Computed values

As measured, Cr5B3 (I4/mcm) has a = 5.46 Å (Cr5B3 type). Calculations on tetragonal Cr5B3 (space group I4/mcm) with DFT (r2SCAN) yield an a of 5.410 angstrom, a lattice constant c of 9.862 angstrom, a D_calc of 6.729 g/cm3, an average nearest-neighbor distance of 2.076 angstrom, a shortest Cr–neighbor distance in the first coordination shell of 2.145 angstrom and a d_max from Cr to its first coordination shell of 2.253 angstrom.
Measurements on unstrained MnGeO3 (R-3) find a = 5.015, c = 14.324 Å (X-ray diffraction). Measurements on unstrained MnGeO3 (orthopyroxene, Pbca) find a density of 4.777 g/cm³ (calculated from lattice constants, X-ray diffraction). Calculations on MnGeO3 ilmenite (ε_biax = -1% in the (0001) plane) with DFT (r2SCAN) yield an a of 4.967 angstrom, a lattice constant c of 14.49 angstrom, a D_calc of 5.652 g/cm3, an average nearest-neighbor distance of 1.911 angstrom, a shortest Mn–neighbor distance in the first coordination shell of 2.076 angstrom and a d_max from Mn to its first coordination shell of 2.318 angstrom.
With DFT (r2SCAN), we obtain for Ti3Al7 (space group C2/m) (-3.6% biaxial strain in the (001) plane) an a of 13.96 angstrom, a unit cell dimension b of 3.755 angstrom, a lattice constant c of 5.743 angstrom, a D_calc of 3.713 g/cm3, an average nearest-neighbor distance of 2.659 angstrom and a shortest Ti–neighbor distance in the first coordination shell of 2.644 angstrom.
With HSE06+D3, we obtain for monoclinic CH7P7O4 (space group Pc) an a of 3.755 angstrom, a unit cell dimension b of 8.754 angstrom, a lattice constant c of 17.23 angstrom, a D_calc of 1.774 g/cm3, an average nearest-neighbor distance of 1.480 angstrom and an angle between the a and c axes of the conventional cell of 97.48 degrees.
Calculations on CaAgAs (space group P63mc) with DFT (r2SCAN) yield an a of 4.465 angstrom, a lattice constant c of 7.728 angstrom, a D_calc of 5.548 g/cm3, an average nearest-neighbor distance of 2.767 angstrom and a minimum pair distance r_min around Ag sites of 2.597 angstrom.
With DFT (r2SCAN), we obtain for Zr3Bi2Sb (space group Cmcm) (-1.5% uniaxial strain along [010]) an a of 3.873 angstrom, a unit cell dimension b of 10.56 angstrom, a lattice constant c of 14.44 angstrom, a D_calc of 9.152 g/cm3, an average nearest-neighbor distance of 2.929 angstrom and a shortest Bi–neighbor distance in the first coordination shell of 2.899 angstrom.
Calculations on Fr2CuCl5 (space group P4/mmm) (+1.5% biaxial strain in the (001) plane) with DFT (r2SCAN) yield an a of 7.410 angstrom, a lattice constant c of 5.108 angstrom, a D_calc of 4.066 g/cm3, an average nearest-neighbor distance of 2.670 angstrom, a shortest Cl–neighbor distance in the first coordination shell of 2.292 angstrom and a d_max from Cl to its first coordination shell of 2.554 angstrom.
Calculations on trigonal Cd2Hg4S3Se3 (space group P3m1) (ε_biax = +1.2% in the (0001) plane) with DFT (r2SCAN) yield an a of 4.329 angstrom, a lattice constant c of 20.71 angstrom, a D_calc of 6.720 g/cm3, an average nearest-neighbor distance of 2.598 angstrom, a shortest Hg–neighbor distance in the first coordination shell of 2.578 angstrom and a d_max from Hg to its first coordination shell of 2.691 angstrom.
Calculations on trigonal ordered Cd0.5Zn0.5S (space group P3m1) with DFT-PBEsol yield an a of 3.940 angstrom, a lattice constant c of 19.61 angstrom, a D_calc of 4.571 g/cm3 and an average nearest-neighbor distance of 2.386 angstrom.
With DFT-PBEsol, we obtain for orthorhombic CrRh2 (space group Pnma) an a of 4.596 angstrom, a unit cell dimension b of 4.184 angstrom, a lattice constant c of 7.953 angstrom, a D_calc of 11.20 g/cm3 and an average nearest-neighbor distance of 2.578 angstrom.
Calculations on rhombohedral Rh2RuAl4 (space group R3m) (ε_biax = +2% in the (0001) plane) with DFT (r2SCAN) yield an a of 2.873 angstrom, a lattice constant c of 43.62 angstrom, a D_calc of 6.627 g/cm3, an average nearest-neighbor distance of 2.547 angstrom, a shortest Al–neighbor distance in the first coordination shell of 2.539 angstrom and a d_max from Al to its first coordination shell of 2.875 angstrom.
With DFT (r2SCAN), we obtain for monoclinic ordered Hf2.5Ti0.5Rh4In (space group P2/m) (ε_biax = +2.4% in the (100) plane) an a of 7.786 angstrom, a unit cell dimension b of 4.617 angstrom, a lattice constant c of 8.245 angstrom, a D_calc of 11.96 g/cm3, an average nearest-neighbor distance of 2.661 angstrom and a shortest In–neighbor distance in the first coordination shell of 2.752 angstrom.